DFT results

In the lab, VTa2O6 (P42/mnm) shows a volume of 11.05 Å³/atom (diffraction). We ran r2SCAN meta-GGA on tetragonal VTa₂O₆ (space group P4₂/mnm, No. 136) and found that its cell volume per atom is 11.5 A^3/atom.
We ran r2SCAN meta-GGA on rhombohedral UNaN₂ (space group R3̄m, No. 166) and found that its cell volume per atom is 15.1 A^3/atom.
Experimentally, Al3Zr (I4/mmm) has a volume of 17.26 Å³/atom (diffraction). When L12 Al₃Zr is calculated with r2SCAN meta-GGA, the cell volume per atom is 17.1 A^3/atom.